Simulation summary

DD-r2SCANH gives MgAl2Se4 (I-4) a calculated Eg^dir of 4.478 eV.

PET-OMAD-S (machine-learned potential) gives La₃Y₂LuSb₃Bi₃ (Cm) a K0 of 50 GPa.

DFT (PBEsol) predicts that Ca₂CoZnO₂Se₂ (P3m1) (remark: not the ground state) has an average volume per atom of 17.8 A^3/atom.

TM predicts that SrAgSi (I-4m2) has an average DOS within approximately ±0.2 eV of the Fermi level of 0.612 states/eV per atom.

r2SCAN meta-GGA gives MnCoP₄ (P2/m) (on the lattice of MnRuP4) a lowest ω_opt(Γ) (< 0 if imaginary) of 184.0 cm⁻¹.

r2SCAN meta-GGA predicts that SrTe (P6₃/mmc) (at 6 GPa) has a calculated Eg^dir of 2.195 eV. Experiment gives SrTe (Fm-3m) at ambient pressure a smallest direct gap of 3.6 eV (optical spectroscopy).

r2SCAN meta-GGA gives V₃AuCu (I4mm) an average volume per atom of 13.7 A^3/atom.

DFT-LDA predicts that Bi₂SbAsSe₂Te₄ (Pm) has a Voigt–Reuss–Hill shear modulus of 23.49 GPa, a VRH Young's modulus of 58.54 GPa, a max. Γ phonon freq. (computed cell) of 181.7 cm⁻¹ and a Hill-averaged Poisson ratio of 0.246.

r2SCAN+SOC gives SnHg₄Se₅ (I-4) an average electron effective mass of 0.98 m_e.

DFT (PBEsol) predicts that NiAuPb₂ (P-3m1) (-1.2% biaxial strain in the (10-10) plane) has an average volume per atom of 21.1 A^3/atom.

r2SCAN meta-GGA predicts that NaRhSe₂ (R-3m) (on the lattice of NaRhS2) (remark: doubtful) has an εs of 13.5.

SevenNet-l3i5 (machine-learned potential) predicts that SrPb₂SnTe₄ (P2/m) has a ΔHf of -0.71 eV/atom.

DFT (PBEsol) predicts that Ca₃Mg₂Cu₂As₄ (P-3m1) has an average volume per atom of 20.8 A^3/atom.

DFT-LDA gives FeCo₂In₂Ga₂ (Fmmm) a magnetic moment of 0.00 μB/atom.

DFT (PBEsol) predicts that Zn₃S₂Te (R3m) has a ΔHf of -0.62 eV/atom.

HSEsol predicts that CdSnS2 (P4/mmm) (on the lattice of CdPbS2) has an average DOS within approximately ±0.2 eV of the Fermi level of 0.132 states/eV per atom.

DFT (PBEsol) gives AgBa₂TlI₆ (R3) an average volume per atom of 44.0 A^3/atom.

MACE-MPA-0 (machine-learned potential) gives Lu2Mn3NiGa4 (C222) (remark: not the ground state) an average volume per atom of 17.0 A^3/atom.

RS-DDH gives RbH (P6₃/mmc) (on the lattice of CsH) a calculated Eg^dir of 5.410 eV. Measurements on unstrained RbH (Fm-3m) find a band gap of 4.91 eV (powder, optical transmission).

MS1 predicts that SrAg2S2 (P-3m1) has an average electron effective mass of 0.20 m_e.

MACE-MPA-0+D3(BJ) (machine-learned potential) predicts that Sr3CaO4 (Cmmm) has an average volume per atom of 16.3 A^3/atom.

LAK predicts that Ti₃Ta₂NbW₃Al₃ (Imm2) (remark: doubtful: it includes the strain energy of another functional's geometry) has a ΔHf of -0.22 eV/atom.

PET-MAD-S 1.6 (machine-learned potential) predicts that PbSn5Se6 (C2/m) has an average volume per atom of 27.8 A^3/atom.

DFT (PBEsol) predicts that Hg₄O₂TeS (Cm) has an average DOS within approximately ±0.4 eV of the Fermi level of 0.154 states/eV per atom and a max. Γ phonon freq. (computed cell) of 470.1 cm⁻¹.